Compound, Space group, Case, Functional, Remark, Computed smallest direct gap [eV], expt.
FeB-type LaSi, Pnma, "(010) surface, 4.0 Å film", PBE, -, 0.423, -
SrPbBr2I2, C2/m, -, HSE06@PBE, -, 3.630, -
SnSiO4, Pmn21, "(100) surface, 7.5 Å film", HSE06+D3(BJ), doubtful: the cell's symmetry or starting geometry may have kept it from a lower structure, 1.940, -
CdZnS2, P63mc, "(10-10) surface, 3.5 Å film", HSE06, -, 3.136, -
sinoite (Si2N2O), -, -, RPBE, -, 5.230, -
alpha-cristobalite-like CO2, P41212, "(100) facet, slab thickness = 6.1 Å", HSE06@PBE, -, 7.226, -
hexagonal CdS, -, -, revPBE+D3, -, 1.340, band gap = 2.45 eV (298 K)
MgHgS2, R3m, -, revPBE, -, 0.801, -
HfZrO4, Pc, "(010) facet, slab thickness = 15.1 Å", PBEsol, -, 3.570, -
Sn3GeO4, I4mm, "sheet, 2 layers", HSE06@PBE, -, 2.001, -
TiO2, Pnma, "(001) facet, slab thickness = 9.0 Å", PBEsol, -, 2.800, "bulk TiO2 (anatase, I41/amd): smallest direct gap = 3.98 eV (experiment quoted from earlier work)"
chalcopyrite AgGaSe2, -, "(110) facet, slab thickness = 6.3 Å", PBE, -, 1.416, bulk AgGaSe2 (I-42d): band gap = 1.83 eV
BaAl2Te4, I422, "(100) facet, slab thickness = 4.2 Å", PBE+D4, -, 2.149, -
AlSb, F-43m, "(110) facet, slab thickness = 8.7 Å", HSE06@PBE, -, 1.768, "bulk AlSb (zincblende, F-43m): smallest direct gap = 2.22 eV (298 K, electroreflectance)"
InGaS2, P-3m1, "two-dimensional (2D) nanosheet, 1 monolayer", HSE06@PBE, -, 2.943, -
ferroelectric LiTaO3, -, "(11-20) facet, slab thickness = 10.3 Å", PBE, -, 3.484, bulk LiTaO3 (R3c): smallest direct gap = 4.9 eV (298 K)